Mn₂O₆TiZr (space group R3) (+3.6% equibiaxial strain in (0001), other strain components zero) was studied in PBEsol (remark: not the ground state; doubtful), where its E(ε) − E(0) equals 32.60 meV per atom.
Bi₂MnSe₄ (space group C2/m) (under biaxial strain of -1.5% in the (001) plane) was studied in PBE, where its highest spin moment of any atom equals 4.667 Bohr magnetons. Measurements on unstrained Bi2MnSe4 (C2/m) find an ordered moment of 3.45 μB (single crystal, for Mn, 4.2 K, single-crystal neutron diffraction).
Within r2SCAN, Ca₄O₆Pd (space group R-3c) (under biaxial strain of -2.4% in the (0001) plane) is found to have a strain component in the direction normal to (0001) of 1.519 %.
cubic perovskite GeO₃Ti was studied in LDA (VWN) (remark: doubtful), where its orientationally averaged effective hole mass (harmonic average) equals 1.442 m₀.
Within HSE06, 4H-silicon is found to have a calculated E_g of 1.4 eV. As measured, Si (phase not stated) has a band gap of 1.12 eV (near room temperature).
germanium carbide (space group Pm) was studied in PBE, where its a-axis lattice constant equals 5.014 Å, its cell length b equals 2.817 Å, its c-axis lattice parameter equals 7.540 Å, its density equals 5.532 g/cm3, its nearest-neighbor distance averaged over all atoms equals 1.829 Å and its lattice angle β of the conventional cell equals 107.4 deg.
HfSSe (space group C2/m) (+2.4% shear strain between [010] and [100]) was studied in PET-OMat-S+D3(BJ) (machine-learned potential), where its wavenumber of the lowest-lying optical phonon at the Brillouin zone centre (negative if imaginary) equals 54.55 1/cm.
AlGa₂InO₆ (space group Cm) was studied in PBE+D3, where its calculated E_g equals 2.1 eV.
anatase-type tin dioxide (space group I4₁/amd) (in the ZrO₂ lattice) was studied in PBE, where its nearest-neighbor distance averaged over all atoms equals 2.090 Å and its mean distance between the tin site and the 6 closest atoms equals 2.107 Å.
delafossite silver aluminate (space group R-3m) (under uniaxial strain of -1.2% in the [0001] direction) was studied in PET-OMat-S (machine-learned potential) (remark: without LO-TO splitting), where its highest-frequency Γ mode without LO–TO splitting equals 684 1/cm. Measurements on unstrained AgAlO2 (3-layer polytype, R-3m) find a highest zone-centre phonon of 711 cm⁻¹ (powder, Raman).
Within r2SCAN, LaLuAl2O6 (space group P-3m1) (at 9 GPa) is found to have a dilatation ΔV/V of -4.612 %.
GeIrNi (space group Amm2) was studied in PBE, where its density equals 13.05 g/cm3, its nearest-neighbor distance averaged over all atoms equals 2.390 Å, its a-axis lattice constant equals 3.761 Å, its cell length b equals 10.56 Å, its c-axis lattice parameter equals 6.222 Å and its mean distance between the Ir site and its first-shell neighbors equals 2.753 Å.
Hg₄S₃Se (space group P3m1) was studied in PBE, where its calculated E_g equals 0.0 eV.
wurtzite ZnS (space group P63mc) was studied in revPBE+D3(BJ) (remark: without LO-TO splitting), where its highest-frequency Γ mode without LO–TO splitting equals 349 1/cm. Experimentally, ZnS (F-43m) has a highest zone-centre phonon of 277.5 cm⁻¹ (16 K, Raman scattering).
Within r2SCAN, LiCaSn (space group P-6m2) is found to have a formation energy of -0.6 eV/atom.
Within HSE06@PBE, GeN₄Si₂ (space group Cc) is found to have a calculated minimum vertical band gap of 4.721 eV.
Within HSE06@PBE, HgMgS₄Zn₂ (space group P3m1) is found to have a calculated E_g of 1.9 eV.
AlGa₃Sb₄ (space group P3m1) was studied in HSE06@PBE, where its calculated E_g equals 0.7 eV.
Within PBE, Cd₂PbSe₄Zn (space group P3m1) (under 3 GPa pressure) is found to have a dilatation ΔV/V of -6.428 %.
Within r2SCAN, AsNb₂P (space group Cc) (under biaxial strain of -0.8% in the (001) plane) is found to have an atomic volume of 17 A^3/atom.
brucite MgH2O2 (space group P-3m1) was studied in HSE06, where its calculated minimum vertical band gap equals 6.393 eV.
Within r2SCAN, gold(III) oxide (space group Fdd2) is found to have an atomic volume of 13 A^3/atom. When it is measured, the volume is 12.95 Å³/atom (diffraction).
copper(I) tetrabromoaluminate (space group Cmmm) was studied in HSE06, where its calculated E_g equals 1.8 eV. As measured, CuAlBr4 (P-42c) has an optical gap of 4.39 eV (powder, diffuse reflectance onset).
Within PBEsol, Ce₃O₈Zr (space group C2/m) (under biaxial strain of +1.5% in the (100) plane) (remark: doubtful) is found to have an orientationally averaged effective hole mass (harmonic average) of 1.788 m₀.
Within PBEsol, a 2D form of carbon (biaxial in-plane strain ε = +1.6%) is found to have a nearest-neighbor distance averaged over all atoms of 1.444 Å, a z_max − z_min of the atomic positions of 0.000 Å, a shortest center-to-vertex distance in the C coordination polyhedron of 1.444 Å and a maximum first-shell bond length around carbon of 1.444 Å.
Within HSE06, BFe₆NZn₂ (space group P4/mmm) is found to have a net magnetization of 1.5 Bohr magnetons per atom.
Within vdW-DF2, Ba₃O₉Ti₂Zr (space group P4mm) (under 15 GPa pressure) is found to have an orientationally averaged effective hole mass (harmonic average) of 1.213 m₀.
Within optB88-vdW, LaIr3Si2 (space group P6/mmm) is found to have a calculated E_g of 0.0 eV.
Within rev-vdW-DF2, AsB₃Ga₃N₅ (space group P3m1) (under 1 GPa pressure) is found to have an atomic volume of 10 A^3/atom.
Within LAK, BaO₆PbSrZr (space group F-43m) is found to have a calculated E_g of 2.7 eV.
wurtzite mercury sulfide (initialized in the wurtzite phase) was studied in r2SCAN+D3(BJ), where its energy relative to the P63mc (form 1) phase equals 0.53 meV per atom.
Ga₄MgO₈Zn (space group F-43m) (under biaxial strain of -2.4% in the (110) plane) was studied in SevenNet-l3i5 (machine-learned potential), where its E(ε) − E(0) equals 11.85 meV per atom and its half-trace of the in-plane stress tensor (compression negative) equals -7.401 GPa.